| compound | symmetry | case | theory | calculated band gap [eV] | measured |
|---|---|---|---|---|---|
| K2AlF5 (potassium pentafluoroaluminate) | Cmcm | - | DFT-HSE06 | 8.39 | - |
| Mn2Pt2Cu3 | C2/m | - | DFT-HSE06 | 0.00 | - |
| HfPd3K2Se6 | R-3m | start: r²SCAN | GW (G0W0@r2SCAN) | 1.35 | - |
| WO3 (tungstic oxide) | R3c | - | DFT-HSE06 | 3.53 | WO3 (P21/c): band gap 2.7 eV |
| RhAlO3 | R3c | - | DD-r2SCANH with spin-orbit coupling | 3.52 | - |
| SnHgSr3S4F4 | C2221 | - | DFT-r2SCAN | 2.08 | - |
| Ni3K2Cs2F10 | I4/mmm | - | DFT-HSE06 | 6.19 | - |
| Ni3TeO6 (nickel orthotellurate) | Ia-3 | - | DFT-HSE06 | 3.02 | Ni3TeO6 (R3): band gap 2.6 eV (single crystal, optical transmittance) |